| crystal | symmetry | system | measured | functional | volume per atom [Å³ per atom] |
|---|---|---|---|---|---|
| CuZn2As2O8 | #2 | - | volume = 12.04 Å³/atom (diffraction) | DFT-r2SCAN | 12 |
| MgTe | #160 | at 2 GPa | MgTe (P63mc) at ambient pressure: volume = 32.42 Å³/atom (diffraction) | DFT (LDA) | 31 |
| TeO2 | #43 | +2% isotropic strain within the (001) plane | unstrained TeO2 (P41212): volume = 14.70 Å³/atom (diffraction) | DFT-PBEsol | 16 |
| CsSnFBr2 | #11 | - | - | HSE03+SOC | 33 |